First-principles data

| Crystal | Space group | Case | experiment | Method | Remark | Result |
|---|---|---|---|---|---|---|
| NbWS4 | No. 187 | - | - | rVV10 | - | computed bandgap energy 0.00 eV |
| Pb2MgS2Se | No. 44 | - | - | PBEsol | - | unit-cell edge length a 3.999 Å; lattice parameter b 5.873 Å; c 12.30 Å; D_calc 6.686 g/cm^3; mean nearest-neighbor separation 2.749 Å; distance from magnesium to the closest atom in its first coordination shell 2.607 Å |
| ZrGeSi2O8 | No. 5 | - | - | rigid-ion Morse (force field) | - | atomic volume 16.1 Å^3/atom |
| fluorite-type CoSi2 | No. 225 | +0.8% biaxial strain in the (001) plane | unstrained CoSi2 (Fm-3m): volume = 12.87 Å³/atom (diffraction) | PBEsol | - | atomic volume 12.6 Å^3/atom |
| Ti2HfPb3O9 | No. 6 | - | - | PBE | doubtful | hole effective mass mh* harmonically averaged over directions 0.543 m₀ |
| Al2B3N2P3 | No. 8 | +1.5% uniaxial strain along [010] | - | MACE-MPA-0 (machine-learned potential) | - | strain energy per atom 1.141 meV/atom; stress along the uniaxial loading direction (positive for tension) 2.011 GPa |
| Li2CuSb | No. 225 | - | - | SCAN | - | formation energy per atom -0.29 eV/atom |
| ScAlTe2H2 | Pmm2 | at 8 GPa | - | PET-OMat-S (machine-learned potential) | doubtful: it relaxed to a cell whose proportions differ from the given one's by over 8% | atomic volume 15.2 Å^3/atom |
| Zr3HfSe8 | No. 215 | - | - | r2SCAN | doubtful | hole effective mass mh* harmonically averaged over directions 0.547 m₀ |
| VTiO4 | No. 65 | on the lattice of TiNbO4 | - | PBE | - | magnetic moment per atom 0.17 μ_B/atom |
| NbZrPb2O6 | No. 160 | - | - | rSCAN | - | computed bandgap energy 0.00 eV |
| Al3YO6 | No. 12 | -3.6% biaxial strain in the (001) plane, other dimensions held | - | PBE | - | conduction-band effective mass 0.41 m₀ |